First-principles data

According to r2SCAN+U, Mo2O3 (P-31c, No. 163) has a largest atomic magnetic moment of 1.72 Bohr magnetons, a volume magnetization μ_0M of 0.00 T and an energy advantage of parallel spin alignment over the best alternative arrangement of -288 meV per magnetic atom.

At the DFT-HSE06 level, NaO8SbW2 (P1, No. 1) shows a calculated minimum vertical gap between the valence and conduction bands of 4.16 eV and a calculated band gap including spin-orbit coupling of 3.81 eV.

According to DFT-r2SCAN, Hf2NZr (Cmmm, No. 65) has an atomic volume of 17.6 Å3/atom.

At the optB86b-vdW level, AuNa4O (Cmcm, No. 63) shows an atomic volume of 22.7 Å3/atom.

At the DFT-r2SCAN level, the N2Ti5 (112) surface (C2/c, No. 15) shows a work function φ of 4.07 eV.

According to DFT-HSE06, Cs2RbSrSiS4Br (P21/c) has a calculated band gap E_g of 4.24 eV.

At the r2SCAN, from the Fermi surface level, AuSb2 (Pa-3) shows an average Drude plasma frequency of 4.88 eV.

According to DFT-PBEsol, the (310) surface of CaAlTiN3 (Cc) (remark: may be polar) has a γ_surf of 1.86 J/m2.

At the DFT-r2SCAN level, Cu2InGaO4 (P-3m1) shows a formation energy from the elements of -1.35 eV per atom.

At the DFT-r2SCAN level, AgGaSTe (I2_12_12_1, No. 24) shows an atomic volume of 25.7 Å3/atom.

According to DFT-r2SCAN, ScZrTi (P-6m2) has an atomic volume of 21.2 Å3/atom.

At the DFT-r2SCAN level, EuTa2O6 (Pnma) shows a largest atomic magnetic moment of 6.62 Bohr magnetons, a volume magnetization μ_0M of 0.00 T and an energy advantage of parallel spin alignment over the best alternative arrangement of -7 meV per magnetic atom.

According to DFT-r2SCAN, Al2Mo2Nb2ReV (C2, No. 5) has an atomic volume of 15.4 Å3/atom.

At the DFT-r2SCAN level, CdMg (Pm-3m, No. 221) shows a ρ_calc of 5.42 g/cm3, a formation energy ΔE_cp relative to the most competing phases of 18 meV/atom, a cohesive energy (E_coh) of 1.48 eV per atom and a DOS at E_F of 0.31 per eV per atom.

According to r2SCAN+rVV10, Br2NiPtS2 (R-3m, No. 166) (remark: the magnetic order is undecided) has a net magnetic moment μ of 0.33 μB/atom.

At the DFT-r2SCAN level, CoSbSe (P2_13, No. 198) shows a high-frequency dielectric constant ε_∞ (r2SCAN) of 22.40.

In the lab, O2Sn (P42/mnm) shows a volume of 11.92 Å³/atom (diffraction). According to r2SCAN+rVV10, rutile O2Sn (P4_2/mnm, No. 136) has an atomic volume of 12.0 Å3/atom.

In the lab, PbO2 (P42/mnm) shows a density of 9.4 g/cm³ (298 K) and a cohesive energy of 970.7 kJ/mol (298 K). According to DFT-r2SCAN, β-PbO2 (P42/mnm) has a ρ_calc of 9.39 g/cm3, a formation energy ΔE_cp relative to the most competing phases of -45 meV/atom, a cohesive energy (E_coh) of 3.80 eV per atom and a DOS at E_F of 0.04 per eV per atom.

According to r2SCAN+U, Cu2GeO8Ti2 (C2/m, No. 12) has a G-modulus of 64 GPa and a tensile modulus of 168 GPa.

At the r2SCANh level, CdGa4N4O (R3m, No. 160) shows an atomic volume of 11.8 Å3/atom.

At the DFT-r2SCAN level, SrRh2Bi2 (P4/nmm) shows a formation energy from the elements of -0.47 eV per atom.

At the DFT-r2SCAN level, Be3Sn2P4Se (I-4m2) shows a B_0 of 80 GPa.

At the DFT-HSE06 level, Cl3O3Ta2 (Amm2, No. 38) shows a formation energy from the elements of -2.23 eV per atom.

At the DFT-r2SCAN level, GaNb4N3 (P63/mmc) shows a net magnetic moment μ of 0.00 μB/atom.